BP (P6̄m2) / r2SCAN+rVV10 / volume: 16.3 Å³/atom; vs experimental value: BP (F-43m): volume 11.68 Å³/atom (diffraction)